CaAuAl6 (space group P4/mmm); r2SCAN; volume: 19.8 Å³/atom
C2H6Br3InSe (space group Pnma); r²SCAN+rVV10; volume: 17.6 Å³/atom; vs measured: volume = 17.96 Å³/atom (120 K, diffraction)
Fe2CoAl intermetallic (space group F-43m); r2SCAN; volume: 11.7 Å³/atom
Sr2Ti6O11N2 (space group Cm); r2SCAN; volume: 12.5 Å³/atom
Pu2TcAu intermetallic (space group P4/mmm); r2SCAN; volume: 21.5 Å³/atom
Fe3Cr2Si3O12 (space group Cc); r²SCAN+U; volume: 10.0 Å³/atom; vs measured: Fe3Cr2Si3O12 (Ia-3d): volume = 9.93 Å³/atom (diffraction)
Sc5Ru4Hg intermetallic (space group P4/mmm); r2SCAN; volume: 17.3 Å³/atom
AcGeBO5 (space group P3121); r2SCAN; volume: 12.8 Å³/atom